Calculated properties

* MgGeO3 (Pbca), -2.25% equibiaxial strain in (001): MVS theoretical band gap 4.3 eV [lab value: unstrained MgGeO3 (Pbca): optical gap 5.68 eV (polycrystal, 295 K, diffuse reflectance)]
* Pb2HgO2Cl2 (C2/m), +2.4% equibiaxial strain in (010): rev-vdW-DF2 theoretical band gap 2.2 eV
* CF4 (C2/c): r²SCAN+rVV10+SOC theoretical band gap 10.5 eV
* VPO5 (P42/mbc), uniaxial [001] strain of +2%, laterally clamped: DD-r²SCANH theoretical band gap 4.5 eV
* lanthanum manganese aluminum sulfide (La3MnAlS7) (P63), ferromagnetic (0001) sheets with alternating magnetization: vdW-DF theoretical band gap 1.4 eV
* nickel aluminum silicide (Ni12AlSi3) (P4/mmm), +4.5% uniaxial strain parallel to [001]: GGA-PBEsol theoretical band gap 0.0 eV
* potassium calcium chloride (K2CaCl4) (I4/mmm), in the K2CaBr4 lattice: r²SCAN theoretical band gap 5.1 eV
* gallium carbide (Ga13C2) (R-3m): GGA-PBEsol theoretical band gap 0.0 eV